Calculated properties

We ran PBE+D3 on rhombohedral LuLiH2F2 (space group R3m) (at 8 GPa) and found that its calculated smallest direct gap is 3.373 eV. When monoclinic ordered Hf0.5Ti0.5S2 (space group P2/m) (+2.25% shear strain between [010] and [001]) is calculated with hybrid DFT (HSE06), the calculated smallest direct gap is 1.022 eV. We ran HSE06@PBE on monoclinic ordered Ge0.25Si0.75O2 (space group C2/m) and found that its calculated smallest direct gap is 6.058 eV. We ran GW (G0W0 from LDA) on trigonal MoSeTe (space group P-3m1) (-1.2% biaxial strain in the (0001) plane) (remark: doubtful) and found that its calculated smallest direct gap is 1.683 eV. We ran hybrid DFT (HSE06) on tetragonal barium tin titanium oxide Ba2SnTiO6 (space group P4/mmm) (at 6 GPa) and found that its calculated smallest direct gap is 3.497 eV. We ran HSE06@PBE on orthorhombic lutetium niobium oxide Lu3NbO7 (space group Cmcm) (on the lattice of La3NbO7) and found that its calculated smallest direct gap is 4.817 eV. When unstrained Lu3NbO7 (alloy, Fm-3m) is measured, the band gap is 3.8 eV (absorption edge in optical transmission). We ran HSE06@PBE on Cd2ZnF6 (space group Immm) (at 3 GPa) and found that its calculated smallest direct gap is 5.333 eV. When argutite (GeO2) (+2% uniaxial strain along [001]) is calculated with GW (G0W0 from PBE), the calculated smallest direct gap is 3.039 eV. As measured, unstrained GeO2 (rutile, P42/mnm) has a band gap of 4.68 eV (10 K, optical absorption). We ran GW (G0W0 from PBE) on rock salt SrSe and found that its calculated smallest direct gap is 4.202 eV. In the lab, it shows a smallest direct gap of 4.47 eV (single crystal, optical spectra). We ran DFT (r2SCAN) on defect chalcopyrite CdGa2Se4 (+1.5% biaxial strain in the (110) plane) and found that its calculated smallest direct gap is 1.813 eV. In the lab, unstrained CdGa2Se4 (I-4) shows a smallest direct gap of 2.43 eV (optical absorption). We ran GW (G0W0 from PBE) on trigonal HfSnS2Se2 (space group P3m1) (-3% biaxial strain in the (0001) plane) and found that its calculated smallest direct gap is 1.777 eV. We ran HSE06@PBE on tetragonal tin zinc oxide SnZnO2 (space group P4mm) and found that its calculated smallest direct gap is 2.489 eV. We ran PBE0@PBE on La2LuAlO6 (space group C2/m) (-3.6% uniaxial strain along [010], other dimensions held) and found that its calculated smallest direct gap is 6.916 eV. We ran GW (G0W0 from PBE) on rhombohedral lanthanum scandium oxide LaScO3 (space group R-3c) (at 6 GPa) and found that its calculated smallest direct gap is 6.141 eV. In the lab, LaScO3 (Pnma) at ambient pressure shows a band gap of 6.0 eV (onset of optical conductivity). We ran DFT (r2SCAN) on a 2D form of ZrNCl (+1.2% biaxial strain in its plane) and found that its calculated smallest direct gap is 2.148 eV. We ran HSE06@PBE on Zr3GeO8 (space group C2/m) (on the lattice of Sn3GeO8) and found that its calculated smallest direct gap is 4.062 eV. We ran DFT (LDA) on a 2D form of tungsten selenide WSe2 (on the lattice of WS2) and found that its calculated smallest direct gap is 2.098 eV. When rhombohedral Sb2Se2Te (space group R-3m) (-1.5% uniaxial strain along [1-100]) is calculated with GW (G0W0 from PBE), the calculated smallest direct gap is 0.299 eV. When CuAu-I ordered InGaAs2 (space group P-4m2) (at 4.5 GPa) is calculated with hybrid DFT (HSE06), the calculated smallest direct gap is 1.138 eV. Experimentally, Ga0.5In0.5As (alloy, F-43m) at ambient pressure has a band gap of 0.75 eV. When cubic titanium germanide TiGe (space group F-43m) is calculated with DFT (r2SCAN), the calculated smallest direct gap is 0.463 eV. When a 2D form of GeBiSbSe4 is calculated with DFT (r2SCAN), the calculated smallest direct gap is 0.548 eV. We ran GW (G0W0 from PBE) on rutile HfO2 (space group P42/mnm) (at 3 GPa) and found that its calculated smallest direct gap is 5.506 eV. As measured, HfO2 (phase not stated) at ambient pressure has a smallest direct gap of 5.9 eV. When monoclinic zirconium selenide ZrSe2 (space group P21/c) is calculated with r2SCANh, the calculated smallest direct gap is 1.329 eV. When ZrSe2 (P-3m1) is measured, the smallest direct gap is 1.61 eV. We ran RPBE+D3 on orthorhombic BAl3P2As2 (space group Pmm2) and found that its calculated smallest direct gap is 0.817 eV.